| crystal | space group | system | lab value | method | remark | result |
|---|---|---|---|---|---|---|
| monoclinic Ca2CuPt | P2_1/m | - | - | r2SCAN | - | E_f -0.6 eV/atom |
| tetragonal Co5GaMn4 | P4/mmm | - | - | r2SCAN | - | bulk modulus B0 191 GPa |
| triclinic Ni36O40PbZn3 | P-1 | - | - | HSE06 | - | computed VBM–CBM gap 2.6 eV |
| NaCl-type DyP | - | - | - | r2SCAN | - | mean atomic volume 23 Å³/atom |
| cubic CaIn5O8 | P4_332 | - | - | r2SCAN | - | net magnetization 0.0 μB per atom |
| AgIn2PSe2 | I-4m2 | (001) surface | - | r2SCAN+rVV10 | may be polar | surface energy per unit area 1.1 J m⁻² |
| zinc-blende InP | - | - | - | derived from HSE06, and from the study of doping limits (r2SCAN, against HSE06's band edges) | - | separation of the n-type and p-type Fermi-level pinning energies 2.73 eV |
| trigonal BaCu2S4Sn | P3_121 | - | - | a fit to the RPA's screening (on r2SCAN's bands) | - | range-separation parameter μ 1.23 Å⁻¹ |
| SrPdAl6 | P4/mmm | - | - | r2SCAN | - | E_f -0.4 eV/atom |
| orthorhombic BNNd | Cmcm | - | - | r2SCAN | - | E_f -1.2 eV/atom |
| (001)-oriented tetragonal Ag5Cu surface | P4/mmm | - | - | the study of adsorption in HSE06 (starting from r2SCAN's structures) | on one of two sides that nearly tie | COOH adsorption energy (HSE06) 0.17 eV; HSE06 adsorption energy difference (COOH minus HCOO) 0.92 eV; HCOO adsorption energy (HSE06) -0.75 eV |
| (11-1)-oriented triclinic Al7O48WY24 surface | P1 | - | - | r2SCAN | - | surface energy per unit area 1.1 J m⁻² |
| orthorhombic O4SbTa | Pnna | - | O4SbTa (Pna21): band gap = 3.7 eV (powder, diffuse reflectance) | HSE06 | - | computed lowest direct bandgap 4.19 eV |
| YInTe2 | R-3m | - | - | r2SCAN | - | bulk modulus B0 32 GPa |
| orthorhombic F3Y | Pnma | - | - | r2SCAN0 | - | net magnetization 0.0 μB per atom |
| (100)-oriented C15 HfNi2 surface | - | spin polarization neglected | - | PBEsol | - | WF 4.1 eV |
| trigonal CrErF6 | P312 | - | - | r2SCAN+U | - | bulk modulus B0 56 GPa |
| tetragonal Pt5SiZn | P4/mmm | - | - | r2SCAN | - | mean atomic volume 15 Å³/atom |
| (131)-oriented orthorhombic Ge6La5 surface | Cmmm | - | - | r2SCAN | - | surface energy per unit area 0.7 J m⁻² |
| Cu2CdGeSe3S | Cm | - | - | r2SCAN | - | E_f -0.4 eV/atom |
| orthorhombic CoLaNd2 | Pnma | - | - | r2SCAN | 4f levels left out | computed VBM–CBM gap 0.0 eV |
| monoclinic Mg2Ni3O8 | C2/m | W-for-Ni substitution | - | the study of a defect (r2SCAN, against HSE06's band edges) | - | ΔHf of the defect at EF = E_VBM + Eg/2 in its most favorable growth limit 1.50 eV |
| zircon-type O4VY | - | - | band gap = 3.5 eV (host of activated phosphor) | r2SCAN+rVV10 | - | computed VBM–CBM gap 3.3 eV |
| pyrochlore Gd2O7Ru2 | - | - | - | r2SCAN | - | crystallographic density Dx 7.79 g/cm3; energy above the convex hull of competing phases -14 meV/atom; atomisation energy per atom 6.08 eV/atom |